Computed values

Crystal & Symmetry & Case & Functional & Remark & Result & experimental value \\
\hline
rhombohedral Br2 Ca1 Zn1 & R-3m & - & PET-OMat-S (machine-learned potential) & - & elastic constant C44 0.32 GPa; Poisson's ratio (Hill) 0.270; aggregate compressional wave velocity VP 1.696 km/s; transverse sound velocity vt of the polycrystalline aggregate 0.952 km/s; θD from the mean sound velocity 91.88 K & - \\
tetragonal Al5 Cu1 Zr1 & P4/mmm & - & PET-OMAD-S (machine-learned potential) & - & formation enthalpy -0.28 eV/atom & - \\
V6Mo3Al2Zn & Immm & - & HSE06 & - & lowest Γ-point phonon frequency excluding acoustic modes (imaginary reported as negative) 105.6 cm-1 & - \\
Sc2GaAl3 & Pmm2 & - & MACE-MPA-0 (machine-learned potential) & - & bulk modulus K 78 GPa & - \\
rhombohedral ordered Ga0.8Al0.2P0.4As0.6 & R3m & -3% (0001) biaxial strain & r²SCAN & - & total energy per atom referenced to zero strain 24.19 meV/atom; ⟨σ∥⟩ (tension positive) -6.221 GPa & - \\
monoclinic Cs1 I6 K2 Tl3 & Cm & - & r²SCAN & - & one-third of the trace of the high-frequency dielectric tensor 3.624; static refractive index n(0) averaged over directions 1.904 & - \\
monoclinic divanadium pentasulfide & P2_1/m & +1% equibiaxial strain in (001), other strain components zero & r2SCAN+D3(BJ) & doubtful: the gap is so narrow that the bands may be crossed or inverted & calculated minimum vertical band gap 0.083 eV & - \\
triclinic ordered BeZn1.5Cd0.5Se2Te & P1 & - & GGA-PBEsol & - & mean atomic volume 22.9 Å3/atom & - \\
orthorhombic Mo2 W1 & Fmmm & - & vdW-DF2 & - & lowest Γ-point phonon frequency excluding acoustic modes (imaginary reported as negative) 118.1 cm-1 & - \\
orthorhombic Lu2 Ni1 Zn1 & Amm2 & - & SevenNet-l3i5 (machine-learned potential) & - & G_VRH 15.40 GPa; isotropic Young's modulus in the Voigt–Reuss–Hill (VRH) scheme 42.89 GPa; Poisson's ratio (Hill) 0.393; aggregate compressional wave velocity VP 3.025 km/s; transverse sound velocity vt of the polycrystalline aggregate 1.271 km/s; θD from the mean sound velocity 156.0 K & - \\
orthorhombic ordered Sc0.5In0.5ZrN2 & Cmmm & - & r2SCAN+SOC & - & mean atomic volume 12.1 Å3/atom & - \\
monoclinic In1 Si1 Sr1 Zn2 & C2 & - & GGA-PBEsol & - & a-axis lattice constant 6.085 angstrom; b-axis lattice constant 11.14 angstrom; lattice constant c 4.278 angstrom; D_calc 5.806 g/cm³; average nearest-neighbor distance ⟨dNN⟩ 2.674 angstrom; mean separation ⟨d⟩ between indium and its 4 closest neighbors 2.671 angstrom & - \\
monoclinic Cl2 F1 Sr1 Tl1 & P2_1/m & - & r2SCAN+rVV10 & doubtful & hole effective mass (harmonic mean over directions) 2.483 m_0 & - \\
monoclinic ordered Zn0.25Cd0.75S0.25Se0.5Te0.25 & Cm & +2% [010] uniaxial strain & HSE06 & - & mean atomic volume 28.1 Å3/atom & - \\
Rb2HgGeSe4 & I-42m & -0.5% biaxial strain in the (100) plane & GGA-PBEsol & - & mean atomic volume 28.7 Å3/atom & - \\
antiperovskite Sc3InN & Pm-3m & -3.6% uniaxial strain along [110] & HSE06 & without LO-TO splitting & ω_max(Γ) 519 cm-1 & - \\
rhombohedral ordered Ga0.4Sc0.4Al0.2N & R3m & under 9 GPa pressure & HSE06 & - & calculated E_gap 1.82 eV & - \\
ilmenite-type ZnSiO3 & R-3 & - & HSE06+BSE & - & refractive index at λ = 589 nm from the Bethe–Salpeter equation 1.914 & ZnSiO3 (amorphous): refractive index = 1.65 (at 589 nm) \\
orthorhombic Cu1 Ir2 La2 & Immm & - & GGA-PBEsol & - & calculated E_gap 0.00 eV & - \\
tetragonal ordered K0.5Na0.5SnBi & P4mm & - & GGA-PBEsol & - & formation enthalpy -0.16 eV/atom & - \\
cubic ordered PdAl0.75Ga0.25 & Im-3m & - & GGA-PBEsol & - & mean atomic volume 14.1 Å3/atom & - \\
tetragonal Ag4 Sb1 Sn1 & P4/mmm & - & PET-MAD-S 1.6 (machine-learned potential) & - & elastic constant C11 62.22 GPa; elastic constant C12 74.72 GPa; elastic constant C13 68.57 GPa; elastic constant C33 137.4 GPa; elastic constant C44 20.42 GPa & - \\
hexagonal B1 Ba1 F1 O3 Zn1 & P-6 & +3% (11-20) biaxial strain & r2SCAN+D3(BJ)-ATM & - & calculated E_gap 4.06 eV & unstrained B1 Ba1 F1 O3 Zn1 (P-6): optical gap = 5.56 eV (UV cut-off) \\
triclinic In1 O1 P1 Se2 Te1 & P1 & - & r2SCAN+D3(BJ)-ATM & - & lowest Γ-point phonon frequency excluding acoustic modes (imaginary reported as negative) 51.95 cm-1; one-third of the trace of the high-frequency dielectric tensor 6.549; static refractive index n(0) averaged over directions 2.559 & - \\